LaCuSnS3 (space group P21/m), -2% biaxial strain in the (001) plane by r2SCANh => theoretical smallest direct gap 2.252 eV
trigonal K2CoO2F (space group P-3m1) by DFT-PBEsol => bulk modulus 102 GPa
Cu2InBTeSe3 (space group P1) by PET-MAD-S 1.6 (machine-learned potential) => bulk modulus 65 GPa
MgScNO (space group P4/mmm), at 7.5 GPa by HSEsol => theoretical band gap 1.81 eV
tetragonal ZrSi2Ge (space group I4/mmm) by rev-vdW-DF2 => density of states within about 0.2 eV of the Fermi level 0.537 states/eV per atom, mean Fermi velocity 5.516 10⁵ m/s
tetragonal VCr7 (space group I4/mmm) by HSE03 => density of states within about 0.2 eV of the Fermi level 0.459 states/eV per atom
rhombohedral RbReCl6 (space group R-3), biaxially strained by +0.5% in the (10-10) plane by DFT-r2SCAN => lowest optical phonon at the zone centre (negative if imaginary) 43.40 cm⁻¹
rhombohedral Al7As5Sb2 (space group R3m) by DFT-r2SCAN => energy of formation -0.49 eV/atom
MgLaPdAg (space group R3m) by DFT-PBEsol => volume 22.2 Å³/atom
tetragonal MgScGa6 (space group P4/mmm) by N12 => density of states within about 0.2 eV of the Fermi level 0.456 states/eV per atom
cubic ScWF6 (space group Fm-3m) by SevenNet-0 (machine-learned potential) (remark: without LO-TO splitting) => top optical phonon 611 cm-1
8H-silicon carbide (space group P63mc), uniaxially strained by +1.5% along [0001] by PET-MAD-S 1.6 (machine-learned potential) => volume 10.5 Å³/atom; vs measured: unstrained SiC (8-layer polytype, P63mc): volume 10.34 Å³/atom (diffraction)
BaCu2GeS3Se (space group P1), +1% biaxial strain in the (100) plane by DFT-r2SCAN => theoretical smallest direct gap 1.092 eV
cubic CaMnCr4Se8 (space group F-43m), uniaxially strained by -1% along [111] by DFT-r2SCAN => volume 22.9 Å³/atom
orthorhombic Cs2PdO2 (space group Cmc21) by DFT-HSE06 => theoretical band gap 2.44 eV
orthorhombic BaSr3SbBr5 (space group Imm2) by revM06 (remark: doubtful: it includes the strain energy of another functional's geometry) => energy of mixing from Sr4SbBr5 and Ba4SbBr5 in the C2/m structure -16.31 meV/atom